DFT results

When δ-TaNi3 (-1% strain applied along the [100] axis) is calculated with EAM (force field), the average volume per atom is 11.9 Å3/atom. When unstrained TaNi3 (Pmmn) is measured, the volume is 12.34 Å³/atom (diffraction). We ran PET-OMat-S (machine-learned potential) on Mo3Co2NiSi3 (No. 156) and found that its average volume per atom is 14.4 Å3/atom.